Simulation summary

According to optB88-vdW, half-Heusler titanium cobalt antimonide (F-43m) has a G_iso of 73.2 GPa, an isotropic modulus of elasticity E of 187 GPa, a polycrystalline Poisson's ratio ν of 0.280, an elastic stiffness coefficient c11 of 257 GPa, an elastic stiffness coefficient c12 of 84.3 GPa and an elastic stiffness coefficient c13 of 84.3 GPa. Experiment gives it a Young's modulus of 196 GPa (half-Heusler, polycrystal, PEM).

At the LAK level, orthorhombic beryllium silicon nitride shows a formation energy of -1.30 eV per atom.

At the B3LYP level, zinc-blende beryllium sulfide (F-43m) shows a theoretical band gap of 4.77 eV. In experiments on BeS (F-43m), the band gap is 5.5 eV.

According to rVV10, Ba2CuTeO6 (C2/m) has a spin contribution to the Cu magnetic moment of 0.53 μB.

According to r2SCAN+rVV10, LiYbW2O8 (lithium ytterbium tungsten oxide) (P2/c) has a formation energy of -2.69 eV per atom.

According to r2SCAN, TlInP2Se6 (P-1) has a cohesive energy of 3.03 eV per atom.

According to vdW-DF3-opt2, zinc selenite (Pbca) has a unit-cell parameter a of 6.224 Å, a b-axis lattice constant of 12.060 Å and a c-axis lattice parameter of 7.134 Å. In experiments on it, a = 6.225, b = 11.976, c = 7.188 Å (diffraction, on the paper's own axes).

At the vdW-DF3-opt2 level, defect chalcopyrite zinc gallium selenide (I-4) shows a formation energy of -0.62 eV per atom.

According to PBE0, cochromite (cobalt chromite) has a spin contribution to the Co magnetic moment of 2.50 μB and a spin contribution to the Cr magnetic moment of 2.46 μB.

According to LDA, BaCuSeF (P4/nmm) has a formation energy of -2.15 eV per atom.

At the AM05 level, Ni3Ti-type HfPd3 shows a unit-cell parameter a of 5.576 Å and a c-axis lattice parameter of 9.147 Å. In experiments on it, a = 5.595, c = 9.192 Å (diffraction).

At the LAK level, AlTi4N3 (P63/mmc) shows a bulk modulus K of 210 GPa. As measured, it has a bulk modulus of 216 GPa (powder, synchrotron X-ray diffraction in a diamond anvil cell to 55 GPa).